[TASK] tetragonal lithium thiogallate in I-42d: calculated minimum direct band gap = 4.712 eV; vs expt.: LiGaS2 (orthorhombic Pna21): band gap 4.15 eV (single crystal, optical absorption)
[PBEsol on HSE06 bands + SOC] trigonal BaMg2N2 in P-3m1: spherically averaged electron mobility μn (300 K) = 44.95 cm² V⁻¹ s⁻¹, in-plane (basal) electron mobility at room temperature = 53.55 cm² V⁻¹ s⁻¹, electron mobility μe in the c direction at room temperature = 27.76 cm² V⁻¹ s⁻¹
[MACE-MPA-0 (machine-learned potential)] rhombohedral KHSe in R3m: heat of formation = -0.75 eV per atom; vs expt.: KHSe (R-3m): formation enthalpy -35.9 kcal/mol (298 K)
[PBEsol+D3(BJ)] AgAl3As2Te2 in P-4m2: calculated electronic band gap = 0.72 eV
[HSE06 hybrid DFT] tetragonal Pd3Pt in I4/mmm: DOS near EF (about ±0.2 eV) = 1.283 states/eV per atom, mean Fermi speed = 3.463 10⁵ m/s
[r2SCAN+SOC] cubic Fr2PdH6 in Fm-3m, P = 4 GPa: calculated electronic band gap = 3.27 eV
[DFT (PBEsol)] cubic MgIrRhAl in F-43m: ρ(300 K) = 2.5 μΩ cm
[r2SCAN meta-GGA] tetragonal HfGeSe4 in I41/a, +2.4% uniaxial deformation along [100], cell otherwise fixed (remark: without LO-TO splitting): highest optical phonon frequency at Γ = 239 1/cm
[r2SCAN meta-GGA] tetragonal ScZrAg4 in P4/mmm: DOS near EF (about ±0.4 eV) = 0.466 states/eV per atom, maximum phonon frequency at Γ (simulation cell) = 229.2 1/cm
[SevenNet-0 (machine-learned potential)] TaVNi6 in Cmmm (remark: without LO-TO splitting): highest optical phonon frequency at Γ = 265 1/cm
[DFT (PBEsol)] Y3CuZn2Al3 in P-62m: elastic stiffness coefficient c33 = 119.0 GPa, elastic stiffness coefficient c44 = 80.00 GPa, Poisson's ratio νH in the Hill approximation = 0.250, isotropic aggregate VP = 5.379 km s⁻¹, transverse acoustic velocity vT in polycrystalline form = 3.106 km s⁻¹, θD from elastic constants = 383.3 K
[HSE06 hybrid DFT] Ba2Au2Sn in Immm (remark: without LO-TO splitting): highest optical phonon frequency at Γ = 104 1/cm
[r2SCAN meta-GGA] hexagonal LuCuSi in P63mc, biaxial ε∥ = +1%, (0001) plane: DOS near EF (about ±0.2 eV) = 0.153 states/eV per atom, energy relative to the unstrained structure = 1.826 meV per atom, average in-plane stress (tensile positive) = 1.761 GPa
[PET-MAD-S 1.6 (machine-learned potential)] cubic LiCdIrH6 in F-43m (remark: without LO-TO splitting): highest optical phonon frequency at Γ = 2114 1/cm
[TPSSh] Rb2Li2SeTe in P4mm, on the lattice of K2Li2SeTe: calculated minimum direct band gap = 3.439 eV
[DFT (PBEsol)] orthorhombic SrYAuS3 in Cmcm: heat of formation = -1.63 eV per atom